Within HSE06 hybrid DFT, LaInO3 [No. 194] (-3% uniaxial strain along [11-20]) is found to have a volume of 15.5 Å^3/atom. When unstrained LaInO3 (Pnma) is measured, the volume is 13.97 Å³/atom (295 K, diffraction).
Within PET-MAD-S 1.6 (machine-learned potential), Li2NaZnF6 [No. 87] is found to have a volume of 11.9 Å^3/atom.
CdGaSbSe [No. 160] was studied in DFT (PBEsol), where its volume equals 28.2 Å^3/atom.
AgGa4AlTe8 [No. 111] was studied in DFT (PBEsol), where its volume equals 30.2 Å^3/atom.
ZnCd2C3N6 [No. 12] (at 16 GPa) was studied in PET-MAD-S 1.6 (machine-learned potential), where its volume equals 10.6 Å^3/atom.
LiCa2NTe [No. 123] was studied in optB88-vdW, where its volume equals 20.4 Å^3/atom.
Ga2SeTe2 [No. 9] was studied in DFT (PBEsol), where its volume equals 29.0 Å^3/atom.
Within r2SCAN+D3(BJ), As4Se3 [No. 166] (+1.5% uniaxial strain along [1-100]) is found to have a volume of 22.8 Å^3/atom.
Within DFT (PBEsol), TaAl2 [P4/nmm] is found to have a volume of 17.3 Å^3/atom.
Within PET-OMAD-S (machine-learned potential), zinc-blende SiGe (at 1.5 GPa) is found to have a volume of 20.8 Å^3/atom.
Within DFT-LDA, KNaZn2P2 [P-3m1] is found to have a volume of 20.6 Å^3/atom.
BeZnS2 [No. 115] (-1.5% uniaxial strain along [001]) was studied in DFT (PBEsol), where its volume equals 16.5 Å^3/atom.
rock-salt LiF (+0.8% biaxial strain in the (110) plane) was studied in r2SCAN meta-GGA, where its volume equals 8.0 Å^3/atom. Experimentally, unstrained LiF (Fm-3m) has a volume of 8.17 Å³/atom (diffraction).
SrPbCdO2ICl [No. 8] was studied in HISS+SOC, where its volume equals 24.5 Å^3/atom.
Cs2O8IBr [No. 119] (+1% biaxial strain in the (001) plane) was studied in r2SCAN meta-GGA, where its volume equals 21.5 Å^3/atom.
Within DFT (PBEsol), Sc4In3GaO12 [No. 2] is found to have a volume of 11.4 Å^3/atom.
Within DFT-LDA, Ga3Al3P2Sb4 [No. 156] is found to have a volume of 25.5 Å^3/atom.
Within DFT (PBEsol), ZnO [F-43m] (-2.4% uniaxial strain along [110]) is found to have a volume of 11.7 Å^3/atom. When unstrained ZnO (P63mc) is measured, the volume is 11.90 Å³/atom (293 K, diffraction).
Cs2SrCdCl6 [Fm-3m] (+1.6% biaxial strain in the (110) plane) was studied in PET-OMAD-S (machine-learned potential), where its volume equals 32.0 Å^3/atom.
Ga2SbSe [No. 12] was studied in HISS, where its volume equals 21.8 Å^3/atom.
Within DFT (PBEsol), Nb2O5 [No. 12] (+2% uniaxial strain along [001]) is found to have a volume of 17.9 Å^3/atom. In the lab, unstrained Nb2O5 (C2/m) shows a volume of 14.64 Å³/atom (diffraction).
Within r2SCAN+SOC, CaAuZn2Si [No. 107] (-1.2% uniaxial strain along [100]) is found to have a volume of 18.5 Å^3/atom.
YRu2P2 [No. 139] was studied in HSE06 hybrid DFT, where its volume equals 15.3 Å^3/atom.
Within r2SCAN meta-GGA, MgYPtGe2 [I-4m2] is found to have a volume of 18.7 Å^3/atom.